Calculated properties

formula	space group	theory	calculated band gap E_g [eV]	experiment
GaSe	Pnnm	r2SCAN50	4.26	GaSe (hexagonal layered, P-6m2): band gap = 2.01 eV (300 K, photoluminescence)
ZrTa3Zn2	Fmm2	HISS	0.00	-
CuIn2Cl4	C2/m	hybrid DFT (HSE06)	0.00	-
Ta2HfMoP4	Pmm2	WC	0.00	-